Calculated properties

Q: What does DFT-r2SCAN give for a (100) slab of KAuS in Cmcm (d$_{slab}$ = 12.5 Å)?
A: The conduction band minimum below the vacuum level is 2.18 eV.

Task: estimate the DFT-PBEsol result for In2GaP3 in P3m1.
Answer: unit cell dimension a 4.052 angstrom and c lattice constant 9.960 angstrom

Task: estimate the RPBE result for ordered Al$_{0.75}$In$_{0.25}$N in P6$_3$mc (remark: doubtful: it includes the strain energy of another functional's geometry).
Answer: mixing energy relative to AlN and InN in the P63mc structure 44.27 meV/atom

Q: What does DFT-PBEsol give for a Ga substitutional on Al ($\mathrm{Ga_{Al}}$) (site 5 of 6) in Ti$_2$CoAl$_3$ in Pmm2 (Ga doping level: 8.33%)?
A: The DOS within ~0.4 eV of E$_F$ is 0.797 states/eV per atom and the spin polarisation near the Fermi level is -0.08 %.

Q: What does DFT-PBEsol give for a (110) slab of TiWSi$_4$ in F222 (d$_{slab}$ = 4.0 Å)?
A: The surface energy is 2.18 J/m².

Q: What does DFT-r2SCAN give for a (001) slab of RuPtGeSi in P2$_1$ (d$_{slab}$ = 9.9 Å)?
A: The mean nearest-neighbour distance is 2.372 angstrom, the vertical distance between the film's topmost and bottommost nuclei is 9.382 angstrom and the shortest nearest-neighbor distance is 2.292 angstrom.

Q: What does DFT-PBEsol give for a neutral Si vacancy in beta-Si3N4 in P63/m (28-atom cell)?
A: The mean radial displacement of the defect's first coordination shell (positive outward) is 0.107 angstrom and the maximum host-atom displacement is 0.157 angstrom.

Q: What does DFT-PBE give for Y$_3$LuAl$_2$O$_9$ in P31m?
A: The hole effective mass (harmonic mean over directions) is 1.587 m_e.

Q: What does DFT-PBE give for a (010) slab of pseudobrookite-type MgTi$_2$O$_5$ (d$_{slab}$ = 9.8 Å)?
A: The conduction band minimum below the vacuum level is 5.09 eV.

Task: estimate the WC result for a (110) slab of FeNiZnSn in P4mm (d$_{slab}$ = 4.3 Å) (remark: doubtful: it includes the strain energy of another functional's geometry).
Answer: surface energy 1.20 J/m²

Q: What does WC give for ordered Sn$_{0.25}$Si$_{0.25}$Ge$_{0.5}$ in R3m?
A: The formation enthalpy is 0.08 eV per atom.

Task: estimate the DFT-r2SCAN result for a Ge substitutional on Sb ($\mathrm{Ge_{Sb}}$) in KCdSb in P4/nmm (substitution level 1/8).
Answer: substitutional energy 1.25 eV

Task: estimate the AM05 result for Y$_2$Hf$_2$O$_7$ in C2/m.
Answer: formation enthalpy -3.57 eV per atom

Q: What does r²SCAN+D3(BJ) give for ordered Na$_{0.5}$Li$_{0.5}$Ta$_{0.75}$Nb$_{0.25}$O$_3$ in R3?
A: The hole effective mass (harmonic mean over directions) is 2.572 m_e.

As measured, bulk ZnTe (cubic, F-43m) has a band gap of 2.2 eV (298 K).
Task: estimate the SCAN result for a (110) slab of zinc-blende ZnTe (d$_{slab}$ = 8.6 Å).
Answer: calculated band gap 2.19 eV

Task: estimate the SevenNet-0 (machine-learned potential) result for ordered WGe$_{0.5}$Si$_{1.5}$ in Cmmm (remark: without LO-TO splitting).
Answer: highest-frequency Γ mode without LO–TO splitting 335 cm^-1

Task: estimate the PET-MAD-S 1.6 (machine-learned potential) result for Cl substituting for S in Na4CaCS in P-6m2 (1 in 4).
Answer: substitutional energy -0.42 eV

Task: estimate the DFT-PBE result for a neutral W vacancy (site 2 of 3) in W3MoO12 in P4mm (32-atom cell).
Answer: net μ$_{spin}$ per cell 1.952 μ_B and largest local magnetic moment (spin contribution) 0.252 μ_B

Q: What does PBE+D3(BJ) give for Sn$_3$ZnO$_4$ in Pmm2?
A: The minimum optical phonon frequency ω$_{min}$ at the Γ point (imaginary modes negative) is 60.67 cm^-1.

Q: What does vdW-DF-cx give for double perovskite Ba$_2$CuWO$_6$ (remark: doubtful: it relaxed to a cell whose proportions differ from the given one's by over 8%)?
A: The DOS within ~0.4 eV of E$_F$ is 0.309 states/eV per atom and the largest local magnetic moment (spin contribution) is 0.000 μ_B.

Q: What does PBE0@PBE give for a sheet of InGaSSe in R3m (1 layer)?
A: The calculated direct band gap is 2.849 eV.

Q: What does DFT (LDA) give for the (100) surface of ZrO2 in P42/nmc (10.8 Å film)?
A: The ionization potential (IP) is 6.25 eV.

Task: estimate the DFT-PBEsol result for the (0001) surface of Co3Ga in P63/mmc (6.1 Å film).
Answer: surface energy 1.94 J/m²

Q: What does DFT-r2SCAN give for neutral interstitial B ($\mathrm{B_{i}}$) in CsMnSb in P4/nmm (vs. pure elements, 24 atoms/cell) (remark: doubtful: it includes the strain energy of another functional's geometry)?
A: The formation enthalpy is 2.28 eV.

Task: estimate the DFT-PBEsol result for a (001) slab of Ir$_2$Pd$_3$ in Immm (d$_{slab}$ = 6.8 Å).
Answer: DOS within ~0.2 eV of E$_F$ 1.669 states/eV per atom

In the lab, SrSb2O6 (P-31m) shows a = 5.272, c = 5.366 Å (294 K, diffraction).
Task: estimate the DFT-PBE result for PbSb2O6-type SrSb$_2$O$_6$ in P$\bar{3}$1m.
Answer: unit cell dimension a 5.367 angstrom, c lattice constant 5.457 angstrom, volumetric mass density 5.211 g/cm3, mean nearest-neighbour distance 2.089 angstrom and shortest nearest-neighbor distance 2.028 angstrom

Task: estimate the DFT-r2SCAN result for SnSi$_5$C$_6$ in P3m1.
Answer: formation enthalpy -0.07 eV per atom

Q: What does DFT-PBEsol give for a F substitutional on O ($\mathrm{F_{O}}$) (next to 1 Si) in sillimanite (Al$_2$SiO$_5$) (substitution level 1/20)?
A: The substitutional energy is 3.65 eV.

Q: What does optB88-vdW give for ordered HfSnSe$_{1.5}$S$_{2.5}$ in Cm (remark: doubtful: it includes the strain energy of another functional's geometry)?
A: The formation enthalpy is -1.00 eV per atom.

Q: What does DFT-PBEsol give for a (0001) slab of hcp Ru (d$_{slab}$ = 4.2 Å)?
A: The surface energy is 2.93 J/m².

Q: What does DFT-PBE give for a (0001) slab of PbTi$_3$ in P6$_3$/mmc (d$_{slab}$ = 7.0 Å)?
A: The DOS within ~0.2 eV of E$_F$ is 1.981 states/eV per atom.

Task: estimate the r²SCAN+rVV10 result for a (010) slab of Cu$_2$GeSe$_3$ in Cc (d$_{slab}$ = 11.9 Å).
Answer: ionization potential (IP) 4.92 eV